DFT results

Q: What does SCAN give for cubic NbInF3 (Pm-3m)?
A: The volume is 16.0 Å³ per atom.

Q: What does DFT (r2SCAN) give for stannite-type Cu2HgSnTe4 (-1.5% biaxial strain in the (100) plane)?
A: The volume is 29.9 Å³ per atom.

Task: estimate the DFT (LDA) result for monoclinic Ge4SeTe3 (Pm).
Answer: volume 24.9 Å³ per atom

Task: estimate the optB88-vdW result for rhombohedral USrO4 (R-3m).
Answer: volume 13.9 Å³ per atom

Q: What does DFT (r2SCAN) give for orthorhombic ZnTe (Pnma)?
A: The volume is 30.9 Å³ per atom.
In the lab, ZnTe (F-43m) shows a volume of 28.08 Å³/atom (diffraction).

Q: What does DFT (r2SCAN) give for orthorhombic Ir2Pb (Pnma)?
A: The volume is 17.2 Å³ per atom.

Q: What does HSE06+D3(BJ) give for NbTe2 (P-6m2) (-2% uniaxial strain along [1-100])?
A: The volume is 23.7 Å³ per atom.
Experimentally, unstrained NbTe2 (C2/m) has a volume of 26.20 Å³/atom (diffraction).

Task: estimate the DFT-PBEsol result for tetragonal Mn2C (I4/mcm).
Answer: volume 8.4 Å³ per atom

Task: estimate the DFT-PBEsol result for rhombohedral CaPbF6 (R-3).
Answer: volume 12.6 Å³ per atom

Q: What does DFT (r2SCAN) give for hexagonal NbVCo6 (P-6m2)?
A: The volume is 11.1 Å³ per atom.

Q: What does MS-PBEl give for orthorhombic BaSrAu3Al4As (Pmm2)?
A: The volume is 22.1 Å³ per atom.

Task: estimate the MS-PBEl result for tetragonal SrPtGa6 (P4/mmm).
Answer: volume 19.6 Å³ per atom

Task: estimate the PET-MAD-S 1.6 (machine-learned potential) result for monoclinic In3GaAl2PN5 (Cm).
Answer: volume 14.2 Å³ per atom

Q: What does DFT-PBEsol give for monoclinic Sn4GeSiC2 (Pm) (at 4 GPa)?
A: The volume is 20.8 Å³ per atom.

Q: What does DFT (r2SCAN) give for EuAgTeF (P4/nmm) (+3% uniaxial strain along [110])?
A: The volume is 22.3 Å³ per atom.

Q: What does DFT (r2SCAN) give for Na2InScSe4 (I-4)?
A: The volume is 30.3 Å³ per atom.

Task: estimate the DFT (r2SCAN) result for ZrPt6Cu (P4/mmm) (at 16 GPa).
Answer: volume 14.5 Å³ per atom

Task: estimate the DFT (r2SCAN) result for tetragonal CrHfCN (I-4m2).
Answer: volume 10.8 Å³ per atom

Task: estimate the MACE-MPA-0 (machine-learned potential) result for tetragonal V5MnCo4 (P4/mmm) (remark: doubtful: it relaxed to a cell whose proportions differ from the given one's by over 8%).
Answer: volume 11.9 Å³ per atom

Task: estimate the r2SCAN+SOC result for tetragonal In3P2Sb (I4/mmm) (at 2 GPa).
Answer: volume 22.8 Å³ per atom

Task: estimate the DFT (r2SCAN) result for orthorhombic NbW3Mo (Fmm2).
Answer: volume 16.2 Å³ per atom

Task: estimate the EAM (force field) result for CoPt2Ni9 (P-3m1) (-1% biaxial strain in the (0001) plane).
Answer: volume 11.1 Å³ per atom

Task: estimate the AM05 result for cubic Bi3AlO (Pm-3m).
Answer: volume 23.4 Å³ per atom

Task: estimate the SevenNet-0 (machine-learned potential) result for Cu2ZnTiSe4 (I-42m).
Answer: volume 22.7 Å³ per atom

Q: What does BEEF-vdW give for rhombohedral CoSnO3 (R-3) (-3% uniaxial strain along [0001])?
A: The volume is 11.7 Å³ per atom.

Q: What does DFT (r2SCAN) give for hexagonal FeCoPt (P63/mmc) (at 3 GPa)?
A: The volume is 12.8 Å³ per atom.

Q: What does rVV10 give for trigonal Mo2Zr2S5Te3 (P3m1)?
A: The volume is 23.3 Å³ per atom.

Q: What does DFT (r2SCAN) give for cubic CuSi (F-43m)?
A: The volume is 18.4 Å³ per atom.

Task: estimate the DFT-PBEsol result for rhombohedral KScBi2O6 (R3) (R3 order with 25% unlike pairs).
Answer: volume 14.2 Å³ per atom

Task: estimate the PET-OMat-S (machine-learned potential) result for tetragonal FeIn2S4 (I-4) (-0.5% biaxial strain in the (110) plane).
Answer: volume 24.6 Å³ per atom

Task: estimate the DFT (r2SCAN) result for tetragonal TaPd6Al (P4/mmm).
Answer: volume 14.9 Å³ per atom

Q: What does DFT (r2SCAN) give for trigonal Zr3TiC2Sn2 (P3m1)?
A: The volume is 17.3 Å³ per atom.